Simulation summary

crystal	space group	case	experimental value	functional	remark	net spin moment [μB per atom]
Co₄Pd₃Ni₃	P3m1	-	-	PBEsol	-	0.99
MnH₂	I4/mmm	at 10 GPa	-	MS-B86bl	not the ground state	0.00
Rb2CuTlF6	Fm-3m	-	-	PBEsol+U+SOC	-	0.04
URh₂Si₂	Fmmm	biaxially strained by +0.75% in the (110) plane	-	PBEsol	-	0.00
Ca₂Cu₂CoO₂S₂	I4/mmm	-	-	r2SCAN	-	0.16
OsS2Br12	C2/m	on the lattice of OsSe2Br12	-	HSE06	-	0.13
L10 FePt	-	+1.5% [110]/[001] shear strain	unstrained FePt (P4/mmm): net moment 1.7 μB/atom	PBEsol	-	1.60
WRuCu	I4mm	lattice parameters set to NbRuCu values	-	r2SCAN+SOC	-	0.24
MnCo₃Al₂	P-3m1	ε_[0001] = +3%, uniaxial	-	PBEsol+SOC	-	0.69
Zn₄NiMnGa₂	P4/mmm	-	-	r2SCAN	not the ground state	0.51
BeMnTe₂	I-42d	lattice parameters set to BeZnTe₂ values	-	WC	-	1.25
MnIr₃O₈	R-3m	-	-	MS-B86bl	-	0.19
Zn3GaFeO6	R3m	-	-	EV93	-	0.24
KMn₂Cl₇	Cmmm	-	-	LDA	not the ground state	0.80
Co6AlGa	P4/mmm	+0.75% biaxial strain in the (110) plane	-	rMS-RPBEl	-	1.09
SrRuTeO₆	P312	biaxially strained by -1.5% in the (0001) plane	-	SCAN	-	0.22
β-oxygen (O)	-	+2% biaxial (0001) strain at constant perpendicular cell length	-	rVV10	-	1.00
CrSBr	C2/m	-	CrSBr (orthorhombic layered van der Waals, Pmmn): saturation moment per atom 0.9167 μB (single crystal, in a saturating field, magnetization)	r2SCAN	-	1.00
Fe3In	P63/mmc	spins 120° order	-	LDA	-	0.00
FePt₂Ga	P4/mmm	-	-	PBEsol	-	0.78
ScRu2Co	P4/mmm	-	-	LDA	-	0.00
Pt₄AuNi₅	P4/mmm	-	-	LDA	-	0.33
Gd₂HfN₂S₂	I4/mmm	-	-	HSE06	-	2.00
WCo₆	I4/mmm	-	-	PBEsol+SOC	-	1.27